[DFT-r2SCAN] vanadium aluminum carbide MAX phase, (10-10) surface plane: WF = 4.31 eV
[r²SCAN+rVV10] In2SnSe (I-42d): B_0 = 43 GPa
[DFT-r2SCAN] Ag2HgSiSeS3 (Pmn21): B_0 = 56 GPa
[DFT-r2SCAN] silver hexafluorophosphate (AgPF6) (Fm-3m), (111) surface plane: VBM depth below vacuum = 7.94 eV
[DFT-r2SCAN] C15 LaOs2 (Fd-3m): V/N = 19.2 A^3/atom; vs experiment: volume = 19.29 Å³/atom (diffraction)
[HSEsol] Na2AuBi2 (C2/m): theoretical density = 7.93 g/cm^3, formation energy with respect to competing phases = 39 meV per atom
[DFT-r2SCAN] LiScSn (P4/nmm): ΔH_f = -0.58 eV/atom
[DFT-r2SCAN] Hf3TaGa2 (Fmm2): modulus of rigidity = 89 GPa, E-modulus = 221 GPa
[r²SCAN+rVV10] AgCuGa2Te2Se2 (C2): B_0 = 59 GPa
[r²SCAN+rVV10, Reuss's bound at 300 K] chalcopyrite cadmium silicon arsenide (I-42d): bulk modulus (Reuss bound) at room temperature calculated with r²SCAN = 69.0 GPa
[r²SCAN+U] LiFeMoO4Cl (P21/m): theoretical density = 3.47 g/cm^3, formation energy with respect to competing phases = 0 meV per atom
[DFT-r2SCAN] TiCuGe (Pnma): theoretical density = 7.09 g/cm^3, formation energy with respect to competing phases = 22 meV per atom, cohesive energy E_c = 4.61 eV/atom, density of states at the Fermi energy = 0.59 per eV per atom
[DFT-r2SCAN] ScPd3Sn (Cmcm): V/N = 16.9 A^3/atom
[DFT-r2SCAN] A15 Ti3Ir (Pm-3n), (210) surface: WF = 4.01 eV
[r²SCAN+rVV10] Sr2MgH6 (P-3m1): theoretical density = 3.18 g/cm^3, formation energy with respect to competing phases = -1 meV per atom, cohesive energy E_c = 2.76 eV/atom
[DFT-r2SCAN] Heusler Co2NbAl (Fm-3m): modulus of rigidity = 111 GPa, E-modulus = 281 GPa